{"compound": "Cd1 Pb1 S1 Se1(11-20) surface", "space_group": "R3m", "system": "thickness t = 8.2 Å", "method": "HSE06@PBE", "calculated smallest direct gap [eV]": 2.332}
{"compound": "Mg1 O4 Sn3", "space_group": "Pmm2", "system": "two-dimensional (2D) nanosheet, 2-layer", "method": "HSE06 hybrid DFT", "calculated smallest direct gap [eV]": 2.233}
{"compound": "germanium(IV) oxide", "system": "(101) surface slab, approximately 7 Å thick, with S on the outermost O sites", "method": "LAK", "calculated smallest direct gap [eV]": 1.711}
{"compound": "As2 Be2 Ca1(11-20) surface", "space_group": "P-3m1", "system": "thickness t = 7.6 Å", "method": "HSE06 hybrid DFT", "calculated smallest direct gap [eV]": 2.502}
{"compound": "CsLiTeO4", "space_group": "I-4", "system": "(100) surface, 9.1 Å film", "method": "HSE06@PBE", "calculated smallest direct gap [eV]": 4.477}
{"compound": "elemental silicon(111) surface", "system": "9.4 Å film with H-terminated surfaces", "method": "revPBE", "calculated smallest direct gap [eV]": 1.840, "experiment": "bulk Si (Fd-3m): smallest direct gap = 3.5 eV (single crystal, approximate)"}
{"compound": "As2 Ga1 In2 P1(010) surface", "space_group": "Imm2", "system": "thickness t = 6.2 Å", "method": "GGA-PBEsol", "remark": "doubtful: the gap is so narrow that the bands may be crossed or inverted", "calculated smallest direct gap [eV]": 0.703}
{"compound": "zinc tin antimonide(110) surface", "space_group": "I-42d", "system": "thickness t = 9.0 Å", "method": "GGA-PBE", "remark": "doubtful: the gap is so narrow that the bands may be crossed or inverted", "calculated smallest direct gap [eV]": 0.597, "experiment": "bulk ZnSnSb2 (chalcopyrite, I-42d): band gap = 0.4 eV (298 K)"}
{"compound": "H3 Li1 Mg1(11-20) surface", "space_group": "R3c", "system": "thickness t = 9.9 Å", "method": "HSE06 hybrid DFT", "calculated smallest direct gap [eV]": 4.451}
{"compound": "ordered GaSe0.5S0.5", "space_group": "P-3m1", "system": "two-dimensional (2D) nanosheet, 2-layer", "method": "GLLB-SC", "calculated smallest direct gap [eV]": 3.043}
{"compound": "Al1 Cu2 In1 O4(010) surface", "space_group": "C2/m", "system": "thickness t = 7.7 Å", "method": "HSE06 hybrid DFT", "calculated smallest direct gap [eV]": 1.288}
{"compound": "BaZrO2", "space_group": "R3m", "method": "GGA-PBEsol", "remark": "doubtful: the gap is so narrow that the bands may be crossed or inverted", "calculated smallest direct gap [eV]": 0.237}
{"compound": "WSSe", "space_group": "Cm", "method": "DFT-LDA", "calculated smallest direct gap [eV]": 1.424, "experiment": "WSSe (alloy, P63/mmc): optical gap = 1.77 eV (1 layer, micro-photoluminescence peak)"}
{"compound": "Al1 As3 Ga1 In1(11-20) surface", "space_group": "P3m1", "system": "thickness t = 8.3 Å", "method": "PBE+D3(BJ)", "calculated smallest direct gap [eV]": 1.170}
{"compound": "Ca1 H2 O2", "space_group": "P-3m1", "system": "two-dimensional (2D) nanosheet, 2-layer", "method": "HSE06@PBE", "calculated smallest direct gap [eV]": 5.347}
{"compound": "ScInN2", "space_group": "P4/mmm", "system": "(110) surface, 11.4 Å film", "method": "GGA-PBEsol", "remark": "doubtful: the gap is so narrow that the bands may be crossed or inverted", "calculated smallest direct gap [eV]": 0.616}
{"compound": "theta-aluminum(III) oxide(100) surface", "system": "thickness t = 17.4 Å", "method": "r2SCAN meta-GGA", "calculated smallest direct gap [eV]": 5.469, "experiment": "bulk Al2O3 (α, R-3c): band gap = 8.8 eV (direct)"}
{"compound": "MgZnO2", "space_group": "Pmc21", "system": "(010) surface, 16.8 Å film", "method": "HSE06@PBE", "calculated smallest direct gap [eV]": 3.471, "experiment": "MgZnO2 (alloy, P63mc): band gap = 4.5 eV (film)"}
{"compound": "rucklidgeite (PbBi2Te4)", "system": "two-dimensional (2D) nanosheet, 1L", "method": "DFT-LDA", "calculated smallest direct gap [eV]": 1.184}
{"compound": "SiO2", "space_group": "I41/amd", "method": "GLLB-SC", "calculated smallest direct gap [eV]": 10.27, "experiment": "SiO2 (P42/mnm): optical gap = 8.75 eV (single crystal, 290 K, optical absorption threshold)"}
{"compound": "zirconium(IV) oxide(100) surface", "space_group": "P4_2/nmc", "system": "thickness t = 9.0 Å", "method": "GGA-PBE", "calculated smallest direct gap [eV]": 3.100, "experiment": "ZrO2 (tetragonal, P42/nmc): smallest direct gap = 5.87 eV (film, nanostructure, 5 nm layers in Al2O3 nanolaminate, Al2O3 absorption subtracted, optical transmission and reflection)"}
{"compound": "Cd5S3Se2", "space_group": "Cm", "system": "(010) surface, 6.4 Å film", "method": "GGA-PBE", "calculated smallest direct gap [eV]": 1.625}
{"compound": "polar orthorhombic hafnium(IV) oxide(100) surface", "space_group": "Pca2_1", "system": "thickness t = 5.2 Å", "method": "GGA-PBEsol", "remark": "doubtful: the cells may differ in a second way, such as a distortion that only some of them made, so their differences needn't come from the stated change", "calculated smallest direct gap [eV]": 4.136, "experiment": "bulk HfO2 (phase not stated): smallest direct gap = 5.9 eV"}
{"compound": "Pb4SnSe5", "space_group": "I4/mmm", "system": "(100) surface, 8.6 Å film", "method": "r2SCAN+rVV10", "calculated smallest direct gap [eV]": 1.019}